Simulation summary

Calculations on bismuth oxyselenide in No. 139 (at p = 7.5 GPa) with PET-OMAD-S (machine-learned potential) yield an orientation-averaged phonon thermal conductivity at 300 K of 5.822 W/(m K), a lattice thermal conductivity perpendicular to the c axis at 300 K of 7.023 W/(m K), a c-axis κ_lat at 300 K of 3.420 W/(m K) and a lattice thermal conductivity (κ_xx + κ_yy + κ_zz)/3 at 300 K with one isotope per element of 5.926 W/(m K). When Bi2O2Se (I4/mmm) at ambient pressure is measured, the thermal conductivity is 1 W/(m K) (polycrystal, 295 K, measured total). When Bi2O2Se (I4/mmm) at ambient pressure is measured, the thermal conductivity is 1.74 W/(m K) (single crystal, in the basal plane, 300 K, frequency-domain thermoreflectance) and the thermal conductivity is 0.92 W/(m K) (single crystal, along c, 300 K, frequency-domain thermoreflectance). With rVV10, we obtain for ordered Hf₀.₂₅Ti₀.₂₅Zr₀.₅S₀.₅Se₁.₅ in No. 1 a V/N of 24 Å^3/atom. With DFT (PBEsol), we obtain for β-BaHfP₂O₈ a minimum optical phonon frequency ω_min at the Γ point (imaginary modes negative) of -52.07 cm-1, a relative permittivity ε_r (electronic contribution, averaged over directions) of 3.075, an isotropically averaged refractive index n(λ → ∞) of 1.754 and an optical birefringence (extraordinary minus ordinary) of -0.001. Calculations on GeMoO₄ in No. 109 with DFT (r2SCAN) yield an E_form of -1.9 eV atom⁻¹. With DFT (r2SCAN), we obtain for ordered InGa₀.₅Al₀.₅O₃ in No. 187 (+2.4% (0001) biaxial strain) a calculated smallest direct gap of 2.606 eV. With optB88-vdW, we obtain for Zn₃Al in No. 12 (+2% (010) biaxial strain) an average DOS within approximately ±0.2 eV of the Fermi level of 0.297 states/eV per atom. Calculations on K₂CdGeTe₄ in No. 82 with DFT (r2SCAN) yield a minimum optical phonon frequency ω_min at the Γ point (imaginary modes negative) of 27.17 cm-1, a relative permittivity ε_r (electronic contribution, averaged over directions) of 6.028 and an isotropically averaged refractive index n(λ → ∞) of 2.455. Calculations on MnCr2SnO6 in R3 with AM05 yield a magnetic moment per atom of 0.1 μB per atom. Calculations on Lu₂SSeH₂ in No. 164 with MACE-MPA-0+D3(BJ) (machine-learned potential) yield an E_form of -1.6 eV atom⁻¹. With hybrid DFT (HSE06), we obtain for ordered Rb₀.₅Cs₀.₂₅K₀.₂₅AgS in No. 12 (-1% (100) biaxial strain) an a of 21.31 Å, a unit cell dimension b of 4.349 Å, a unit-cell edge length c of 7.565 Å, a calculated density of 4.561 g/cm3, a mean nearest-neighbour distance of 2.835 Å and a d_min(S–first shell) of 2.496 Å. With optPBE-vdW, we obtain for ordered In₀.₂Ga₀.₈P₀.₂Sb₀.₈ in No. 160 a V/N of 30 Å^3/atom. Calculations on MgTiPdIn in No. 99 with AM05 yield an average DOS within approximately ±0.2 eV of the Fermi level of 0.879 states/eV per atom. With GLLB-SC, we obtain for cubic potassium fluorogermanate (remark: doubtful) a hole conductivity effective mass (directional harmonic mean) of 4.890 m0. Calculations on Y₂NBr₃ in No. 12 with DFT (r2SCAN) yield a static dielectric constant ε_0 of 8. Calculations on Ga4PN2Sb in P-4m2 with hybrid DFT (HSE06) yield an average DOS within approximately ±0.2 eV of the Fermi level of 0.180 states/eV per atom. With WC, we obtain for AgErS₂ in No. 166 (in the KErS₂ lattice) a magnetic moment per atom of 0.7 μB per atom. Calculations on RuNi₃Si₈ in No. 221 (+1.6% (001) biaxial strain) with DFT (r2SCAN) yield a calculated electronic band gap of 0.0 eV. Calculations on VIr₂Rh in No. 123 with r²SCAN+rVV10 yield an average DOS within approximately ±0.4 eV of the Fermi level of 0.593 states/eV per atom. Calculations on gallium bismuthide in No. 129 (in the InBi lattice) with DFT (r2SCAN) (remark: doubtful: it relaxed to a cell whose proportions differ from the given one's by over 8%) yield an average DOS within approximately ±0.4 eV of the Fermi level of 0.450 states/eV per atom. Calculations on Al₂Y in No. 139 (in the Mg₂Y lattice) with SCAN+rVV10 yield an average DOS within approximately ±0.2 eV of the Fermi level of 0.847 states/eV per atom and a mean Fermi velocity ⟨v_F⟩ of 5.067 10⁵ m/s. Calculations on TiMo2Pt in Ama2 with PET-MAD-S 1.6 (machine-learned potential) yield a minimum optical phonon frequency ω_min at the Γ point (imaginary modes negative) of 78.30 cm-1. Calculations on InGa in P-6m2 with DFT (r2SCAN) yield a V/N of 23 Å^3/atom. With DFT (r2SCAN), we obtain for strontium titanium oxide in No. 148 an E_form of -3.3 eV atom⁻¹. In experiments on SrTiO3 (Pm-3m), the formation enthalpy is -1672.4 kJ/mol, or -3.4666 eV/atom (298 K). With DFT (LDA), we obtain for Mg3Ca in Fm-3m (on the lattice of Mg3La) (remark: doubtful: the k-mesh, or the interpolation on it, may be too coarse) an average DOS within approximately ±0.2 eV of the Fermi level of 0.598 states/eV per atom and a mean Fermi velocity ⟨v_F⟩ of 6.106 10⁵ m/s.